Simulation summary

## tetragonal NdOBr (neodymium oxybromide) [P4/nmm, tetragonal]
r2SCAN meta-GGA results
remark: without LO-TO splitting
highest optical phonon frequency at Γ: 498 cm-1

## LaYS2F2 [P4mm]
r2SCAN meta-GGA results
remark: without LO-TO splitting
highest optical phonon frequency at Γ: 352 cm-1

## monoclinic MnPS$_3$ (manganese phosphorus trisulfide) [C2/m, monoclinic]
r2SCAN+rVV10 results
remark: without LO-TO splitting
highest optical phonon frequency at Γ: 568 cm-1
measured: highest zone-centre phonon 580.2 cm⁻¹ (monoclinic layered, single crystal, 300 K, Raman)

## trigonal CaMnSbO$_6$ [P-31c, trigonal]
r2SCAN+U results
remark: without LO-TO splitting
highest optical phonon frequency at Γ: 664 cm-1

## tetragonal Ba$_4$SrO$_5$ [I4/m, tetragonal]
r2SCAN meta-GGA results
remark: without LO-TO splitting
highest optical phonon frequency at Γ: 309 cm-1

## KNiCl3 [P63cm]
r2SCAN+U results
remark: without LO-TO splitting
highest optical phonon frequency at Γ: 290 cm-1

## hexagonal La$_2$O$_2$Se (lanthanum oxyselenide) [P6$_3$/mmc, hexagonal]
r2SCAN meta-GGA results
remark: without LO-TO splitting
highest optical phonon frequency at Γ: 519 cm-1

## Zr5Al3N [P63/mcm]
r2SCAN meta-GGA results
remark: without LO-TO splitting
highest optical phonon frequency at Γ: 570 cm-1

## monoclinic PbTiO$_3$ (lead titanate) [P2/c, monoclinic]
r2SCAN meta-GGA results
remark: without LO-TO splitting
highest optical phonon frequency at Γ: 895 cm-1
measured: PbTiO3 (tetragonal, P4mm): highest zone-centre phonon 794 cm⁻¹ (single crystal, A1(LO3) mode, Raman)

## tetragonal BaAu$_2$S$_2$ [I4$_1$/amd, tetragonal]
r2SCAN+rVV10 results
remark: without LO-TO splitting
highest optical phonon frequency at Γ: 355 cm-1

## NiAu2F8 [P21/c]
r2SCAN+U results
remark: without LO-TO splitting
highest optical phonon frequency at Γ: 648 cm-1

## orthorhombic CdZn$_4$Te$_4$Se [Imm2, orthorhombic]
r2SCAN+rVV10 results
remark: without LO-TO splitting
highest optical phonon frequency at Γ: 217 cm-1

## monoclinic CuInZrS$_3$ [P2$_1$/m, monoclinic]
r2SCAN meta-GGA results
remark: without LO-TO splitting
highest optical phonon frequency at Γ: 325 cm-1

## monoclinic IrSbP [P2$_1$/c, monoclinic]
r2SCAN meta-GGA results
remark: without LO-TO splitting
highest optical phonon frequency at Γ: 461 cm-1

## monoclinic RbLaSnS$_4$ [P2$_1$/m, monoclinic]
r2SCAN+rVV10 results
remark: has imaginary modes; without LO-TO splitting
highest optical phonon frequency at Γ: 386 cm-1

## tetragonal Sr$_2$CrO$_3$Br [P4/nmm, tetragonal]
r2SCAN+U+rVV10 results
remark: without LO-TO splitting
highest optical phonon frequency at Γ: 674 cm-1